First-principles data

With r2SCAN+D3(BJ)-ATM, we obtain for Al₃V₅(100) surface in No. 139 (7.3 Å film) a work function Φ of 4.5 eV. With HSE06, we obtain for a film, in (100) orientation, of PtZn₃ (about 8 Å thick, with Ni for the outermost Pt) (remark: doubtful) a work function Φ of 4.3 eV. With GGA-PBEsol, we obtain for CuP₄(010) surface in No. 14 (7.3 Å film) a work function Φ of 5.1 eV. Calculations on CHf₂N(100) surface in No. 129 (6.4 Å film) with GGA-PBEsol yield a work function Φ of 3.4 eV. With r2SCAN+D3(BJ), we obtain for an ultrathin sheet of HfSbTe₄ in No. 12 (1 layer) a work function Φ of 5.3 eV. With HSE06, we obtain for Al₂Co₃Mo₃(101̄0) surface in No. 155 (10.0 Å film) a work function Φ of 4.5 eV. With LDA, we obtain for ordered Rb₀.₅K₀.₅PtO₂(010) surface in No. 38 (7.1 Å film) a work function Φ of 3.8 eV. With HISS, we obtain for CNNb₂(112̄0) surface in No. 156 (4.6 Å film) a work function Φ of 3.9 eV. Calculations on the (010) surface of Pb4SnS5 in C2/m (6.2 Å film) with r2SCAN+rVV10 (remark: doubtful) yield a work function Φ of 3.8 eV. With HSE06, we obtain for a (001)-oriented surface of linzhiite (FeSi₂) (10.2 Å film) a work function Φ of 5.7 eV. In experiments on FeSi2 (Cmce), the work function is 4.7 eV (film, ultraviolet photoelectron spectroscopy). With GGA-PBEsol, we obtain for the (101) surface of VMn5Ga4 in P4/mmm (11.1 Å film) (remark: doubtful) a work function Φ of 4.0 eV. Calculations on the (110) surface of Sc5Ni4Zn in P4/mmm (4.5 Å film) with GGA-PBEsol yield a work function Φ of 3.4 eV. Calculations on CTi₂V(112̄0) surface in No. 194 (5.9 Å film) with AM05 yield a work function Φ of 2.7 eV. Calculations on CoPtZr₄(101) surface in No. 124 (8.3 Å film) with LDA yield a work function Φ of 3.2 eV. Calculations on the (111) surface of L12 PtNi3 in Pm-3m (4.2 Å film) with HSE06 (remark: doubtful) yield a work function Φ of 4.7 eV. With HSEsol+SOC, we obtain for AgInLaSr(110) surface in No. 216 (8.2 Å film) a work function Φ of 3.2 eV. With vdW-DF-cx, we obtain for Ag₄La₅(010) surface in No. 12 (8.0 Å film) a work function Φ of 2.3 eV. With r²SCAN, we obtain for a film, in (001) orientation, of CZnZr₂ (about 9 Å thick (on the ordered crystal's own axes), with Cd for the outermost Zn) a work function Φ of 3.9 eV. Calculations on Pd₅Rh(010) surface in No. 65 (11.6 Å film) with rMS-RPBEl yield a work function Φ of 4.8 eV. With r2SCAN+rVV10, we obtain for the (11-20) surface of NiAs-type CoSb in P63/mmc (5.7 Å film) (remark: doubtful) a work function Φ of 4.7 eV. With HSE12s, we obtain for Fe₅Si(112̄0) surface in No. 164 (7.9 Å film) (remark: doubtful) a work function Φ of 4.6 eV. Calculations on a film, in (101̄1) orientation, of B₂Mg (about 11 Å thick, with Sc for the outermost Mg) with HSE06 yield a work function Φ of 3.7 eV. Calculations on Pd₅Sn(101̄0) surface in No. 155 (4.2 Å film) with HSE12s yield a work function Φ of 4.7 eV. Calculations on Mg₈Pd₂Sn₃(100) surface in No. 65 (13.0 Å film) with HSE06 yield a work function Φ of 3.9 eV. Calculations on the (100) surface of La3Cu2Zn7 in C2/m (4.4 Å film) with GGA-PBEsol yield a work function Φ of 3.3 eV. With GGA-PBEsol, we obtain for the (010) surface of HfZr2Rh2NiAl3 in Amm2 (12.1 Å film) a work function Φ of 3.9 eV. Calculations on Ni₆Pt₅V(001) surface in No. 71 (11.3 Å film) with HISS yield a work function Φ of 5.1 eV. With vdW-DF2, we obtain for IrNiO₆Sr₂(100) surface in No. 87 (10.9 Å film) a work function Φ of 5.5 eV. With HSE06, we obtain for PdYZn(101̄0) surface in No. 189 (18.7 Å film) a work function Φ of 3.1 eV. With MVS, we obtain for BaGaPdSr(112̄0) surface in No. 160 (6.7 Å film) a work function Φ of 2.5 eV. With vdW-DF3-opt2, we obtain for a film, in (100) orientation, of MgSbZr (about 11 Å thick (on the ordered crystal's own axes), with Zn for the outermost Mg) a work function Φ of 4.2 eV. Calculations on a (11-20) film of KTl (about 11 Å thick, with Hg for the outermost Tl) with r²SCAN (remark: doubtful: the cells may differ in a second way, such as a distortion that only some of them made, so their differences needn't come from the stated change) yield a work function Φ of 2.6 eV.